Computed values

| crystal | space group | case | functional | remark | result | measured |
|---|---|---|---|---|---|---|
| AgCuS | Cmcm | under biaxial strain of +1.5% in the (100) plane | PBE+D3 | doubtful: the gap is so narrow that the bands may be crossed or inverted | calculated smallest direct gap 0.138 eV | unstrained AgCuS (room-temperature orthorhombic (beta), Cmc21): band gap = 0.9 eV (optical diffuse reflectance) |
| Na3SbO4 | P-43n | under biaxial strain of +1% in the (111) plane | r2SCAN | - | mean electron mass 0.43 electron masses | - |
| AlB2-type LuSi2 | - | under biaxial strain of +0.5% in the (0001) plane | MACE-MPA-0 (machine-learned potential) | - | volume 17.7 Å³ per atom | unstrained LuSi2 (P6/mmm): volume = 16.44 Å³/atom (diffraction) |
| ordered In0.5Ga0.5S | - | nanosheet, uniaxial ε = -0.5% along the shortest lattice translation | PBEsol | doubtful | hole mass (harmonic mean over directions) 3.450 m_e | - |
| Fe5Co4Ni | P4/mmm | +1% biaxial strain in the (001) plane | EAM (force field) | - | volume 11.4 Å³ per atom | - |
| LaBiTi2O6 | P4/mmm | - | PET-OMat-S (machine-learned potential) | - | lowest optical phonon at the zone centre (negative if imaginary) 44.99 cm⁻¹ | - |
| SrCaTiO4 | I4mm | under biaxial strain of -1% in the (001) plane | PBE | - | volume 13.1 Å³ per atom | - |
| Ga4TeSe3 | P3m1 | -2.4% uniaxial strain along [11-20] | SevenNet-l3i5+D3(BJ) (machine-learned potential) | without LO-TO splitting | top optical phonon 277 cm⁻¹ | - |
| SnBi2Se4 | I-4m2 | - | PET-OMat-S (machine-learned potential) | - | energy of formation -0.30 eV per atom | - |
| ordered MoSe0.75Te1.25 | Pm | +3% uniaxial deformation along [010], cell otherwise fixed | LDA | doubtful: the average over energy may be far from the value at the Fermi level itself, and can even change the other way | density of states within about 0.4 eV of the Fermi level 0.388 states/eV per atom | - |
| GeSiCSn | Cm | under biaxial strain of -1.5% in the (001) plane | LDA | - | density of states within about 0.2 eV of the Fermi level 0.050 states/eV per atom; energy relative to the unstrained cell 4.852 meV/atom; mean in-plane stress, positive in tension -2.946 GPa | - |
| YScP2 | P4/mmm | - | PBEsol | - | bulk modulus 96 GPa | - |